Calculated properties

With r2SCAN, we obtain for orthorhombic GdScO₃ (space group Pnma, #62) a bulk over shear modulus of 2.00, a longitudinal sound speed of 6.67 km/s, a transverse sound speed of 3.65 km/s, a mean sound speed of 4.07 km/s, a Debye temperature of 522 K and a minimum lattice thermal conductivity of 1.4 W/(m K). Measurements on GdScO3 (Pnma) find a longitudinal speed of sound of 6.57 km/s (averaged as for a polycrystal, from the elastic constants) and a transverse speed of sound of 3.554 km/s.

Calculations on LaAuSi (space group P-6m2) with r2SCAN yield a wavelength (dip in reflectance) of 610 nm and a reflectance (dip in reflectance) of 35 %.

Calculations on cubic Mg₃Ni₂Sn (space group Fd-3m, #227) with r2SCAN yield an elastic constant (C11) of 159 GPa, an elastic constant (C12) of 48.1 GPa and an elastic constant (C44) of 37.1 GPa.

With r2SCAN, we obtain for monoclinic GaZrF₅ (space group C2/c, #15) a field gradient Vzz (Ga) of -3.95 ×10²¹ V/m², a field gradient's asymmetry (Ga) of 0.35, a quadrupole coupling size (Ga) of 16.3 MHz, a highest NQR line (Ga) of 8.33 MHz, a field gradient Vzz (Zr) of 13.9 ×10²¹ V/m² and a field gradient's asymmetry (Zr) of 0.58.